According to PBEsol, Te substituting for I in CsRbSnI6 (F-43m) (16.7% Te) has an average distance from the impurity site to its closest neighbour of 2.872 Å and an atomic volume change ΔΩ/Ω_0 of -5.686 %.

At the SevenNet-0 (machine-learned potential) level, GaAlAsSb (R3m, no. 160) shows a shear modulus (VRH average) of 20.16 GPa, a Young's modulus (Voigt–Reuss–Hill average) of 53.19 GPa, a C11 of 75.45 GPa, a C12 of 34.95 GPa, a C13 of 33.63 GPa and a C33 of 87.37 GPa.

According to PBEsol, a Si_Ga center in a sheet of ordered In0.5Ga0.5Se (substitution level 1/9) (remark: doubtful) has an electron work function of 4.03 eV.

At the PBEsol level, a Ge_Si^× center in Ge2SiC (P-4m2, no. 115) (32-atom cell, μ_i = μ_i(pure element)) shows a formation enthalpy of 0.10 eV.

At the PBE level, a Pb_Ga center in A15 Nb3Ga (Pm-3n, no. 223) (substitution level 1/8) shows a density of states N(E) averaged over approximately E_F ± 0.4 eV of 1.219 states/eV per atom.

According to r2SCAN, an As_Se center in CuRh2Se4 (I41/amd, no. 141) (substitution level 1/16) has a unit cell dimension a of 7.275 Å, a lattice constant c of 10.27 Å, a ⟨d_NN⟩ (dopant site, 4-fold coordination) of 2.406 Å and an atomic volume change ΔΩ/Ω_0 of -0.622 %.

At the WC level, C11b NbSi2 shows a density of states N(E) averaged over approximately E_F ± 0.4 eV of 0.343 states/eV per atom.

At the vdW-DF-cx level, a Ru_P^× center (site 1 of 6) in beta-RuP4 (30-atom supercell, P-rich conditions) (remark: doubtful: it includes the strain energy of another functional's geometry) shows a formation enthalpy of 4.98 eV.

According to PBE, Hg2ZnSSe2 (Cm, no. 8) has an enthalpy of formation of -0.35 eV atom⁻¹.

At the LDA level, a 2D form of TiSnSe4 (P2/m, no. 10) (2L) shows a cleaving energy of 0.24 J/m².

According to PBE+D3(BJ), a 2D form of NiPS3 (C2/m, no. 12) (1-layer slab) (remark: not the ground state) has an enthalpy of formation of -0.28 eV atom⁻¹.

At the r2SCAN level, a Sn_Si^× center in GeSiCSn (P63mc, no. 186) (32-atom cell, μ_i = μ_i(pure element)) shows a formation enthalpy of 1.50 eV.

According to PBEsol, a (0001) slab of ilmenite CdSnO3 (R-3, no. 148) (15.0 Å thick film) has a calculated direct band gap of 1.448 eV. Measurements on bulk CdSnO3 (ilmenite, R-3) find a band gap of 3.07 eV.

According to PBEsol, a V_Al^× center (next to 1 N) in In2AlN2P (Cm, no. 8) (36-site supercell) (remark: doubtful: the moment doesn't fit the electron count, so bands are partly filled on this k-mesh) has a total spin magnetic moment of the cell of 0.556 μB and a largest single-site spin moment (m_max) of 0.260 μB.

According to LDA, ordered NiGe0.5Si0.5 (P21, no. 4) has a density of states N(E) averaged over approximately E_F ± 0.2 eV of 0.372 states/eV per atom.

According to PET-OMat-S+D3(BJ) (machine-learned potential), tetradymite-type Sb2SeTe2 (R-3m) has a V/N of 30.0 A^3/atom. As measured, Sb2SeTe2 (R-3m) has a volume of 30.32 Å³/atom (302 K, diffraction).

According to r2SCAN, a (100) slab of Sr2LaTaAs4 (C2/m, no. 12) (7.1 Å thick film) has a density of states N(E) averaged over approximately E_F ± 0.2 eV of 0.505 states/eV per atom.

According to PW91, Sc4Al3Cu (Im-3m, no. 229) has a density of states N(E) averaged over approximately E_F ± 0.4 eV of 0.685 states/eV per atom.

According to r2SCAN, a (100) slab of Mo2Re (Fmmm, no. 69) (6.2 Å thick film) (remark: doubtful: it includes the strain energy of another functional's geometry) has a specific surface energy of 3.14 J/m².

According to rSCAN, a Sn_As center in anti-Ruddlesden–Popper Ca4As2O (10% Sn-doped) has a total spin magnetic moment of the cell of 1 μB and a largest single-site spin moment (m_max) of 0.380 μB.

According to r2SCAN, a (010) slab of Ti5VC6 (C2/m, no. 12) (13.6 Å thick film) has a density of states N(E) averaged over approximately E_F ± 0.2 eV of 0.276 states/eV per atom.

At the HSE06@PBE level, a (11-20) slab of PbCdSSe (R3m, no. 160) (8.0 Å thick film) shows an ionization potential (IP) of 5.39 eV.

At the MS2 level, M'-YTaO4 shows a calculated bandgap of 4.23 eV. Experiment gives YTaO4 (P2/c) an optical gap of 5.1 eV (at an unstated temperature, from absorption and luminescence, on a powder).

According to PBE, a Pb_Tl center in D023 Pd3Tl (25% Pb-doped) has a density of states N(E) averaged over approximately E_F ± 0.4 eV of 0.419 states/eV per atom.

At the PET-OMAD-S (machine-learned potential) level, a (001) slab of anatase-type ZrO2 (10.7 Å thick film) shows a specific surface energy of 1.21 J/m². When ZrO2 (phase not stated) is measured, the mean surface energy is 0.6 J/m².

At the r2SCAN+rVV10 level, Ba2ScGaO4F2 (I4/mmm, no. 139) shows a shear modulus (VRH average) of 80.51 GPa, a Young's modulus (Voigt–Reuss–Hill average) of 202.0 GPa, an excess enthalpy over a mechanical mixture of P4/mmm BaGaO2F and P4/mmm BaScO2F of -23.17 meV/atom, a ν_VRH of 0.254, an aggregate compressional wave velocity V_P of 6.366 km/s and a polycrystalline shear wave velocity of 3.654 km/s.

At the PBEsol level, a thin (001)-oriented layer of WGeSi (thickness ≈ 12 Å, indexed as {110} in the underlying tetragonal cell, Ta substituted for the outermost Ge) shows a density of states N(E) averaged over approximately E_F ± 0.2 eV of 0.447 states/eV per atom.

According to PBE, a neutral Se vacancy (site 1 of 4) in Hf3TiS4Se4 (P3m1) (48-atom cell, from the pure elements) (remark: doubtful: it includes the strain energy of another functional's geometry) has a formation enthalpy of 3.32 eV.

According to PBE+D3(BJ), a 2D form of monoclinic MoTe2 (1-layer slab) has an electron work function of 4.44 eV. Experimentally, MoTe2 (1T' (monoclinic), P21/m) has a work function of 4.5 eV (film, UPS).

According to r2SCAN, Na2AlGaF8 (Amm2, no. 38) has an electron effective mass m* of 0.62 m₀.

At the PBE level, a (001) slab of orthorhombic NiSi (Pnma, no. 62) (8.4 Å thick film) shows a specific surface energy of 1.87 J/m².

At the PBE level, Lu4MgHgS8 (F-43m, no. 216) (remark: doubtful: it includes the strain energy of another functional's geometry) shows an enthalpy of formation of -1.71 eV atom⁻¹.